First-principles data

At the r2SCAN level, HfZrCu2Ga2 (space group P-6m2) ([0001] axis strained uniaxially by +1%) shows a volume per atom of 16.3 Å³/atom.
At the PBEsol level, PuSe2 (space group P4/nmm) shows a volume per atom of 21.9 Å³/atom.
At the HSE06 level, epsilon-TiO (under biaxial strain of +0.75% in the (0001) plane) shows a volume per atom of 10.2 Å³/atom. In experiments on unstrained TiO (Fm-3m), the volume is 9.89 Å³/atom (diffraction).
At the r²SCAN+D3(BJ) level, VReSe3Te (space group Pm) (under biaxial strain of -2% in the (001) plane) shows a volume per atom of 21.1 Å³/atom.
According to r2SCAN, Fe5Mn6Ge (space group Immm) has a volume per atom of 13.5 Å³/atom.
According to MACE-MPA-0 (machine-learned potential), BeHg2ZnTe4 (space group R3m) has a volume per atom of 31.4 Å³/atom.
At the PBEsol level, Hf2InTe4 (space group P2/m) shows a volume per atom of 31.8 Å³/atom.
At the r2SCAN level, In4GaAs3Bi2 (space group Imm2) shows a volume per atom of 25.4 Å³/atom.
At the MACE-MPA-0 (machine-learned potential) level, MoAg (space group Pmma) shows a volume per atom of 16.6 Å³/atom.
According to PBEsol, Hg2MgSTe2 (space group I-4m2) (under biaxial strain of +0.5% in the (110) plane) has a volume per atom of 31.1 Å³/atom.
At the HSE06 level, Ba3CaS4 (space group Pm-3m) shows a volume per atom of 30.8 Å³/atom.
According to PBEsol, CsRbNiCl5 (space group Imm2) has a volume per atom of 29.9 Å³/atom.
At the MACE-MPA-0 (machine-learned potential) level, Pt2Ti3Al5 (space group P4/mmm) shows a volume per atom of 15.5 Å³/atom.
According to PBEsol+D3(BJ), Sr (space group Im-3m) has a volume per atom of 48.2 Å³/atom. When Sr (Fm-3m) is measured, the volume is 56.32 Å³/atom (diffraction).
According to r2SCAN, InBi3Se2Te4 (space group Imm2) has a volume per atom of 31.4 Å³/atom.
According to PBEsol, CaZrWO6 (space group P312) has a volume per atom of 13.4 Å³/atom.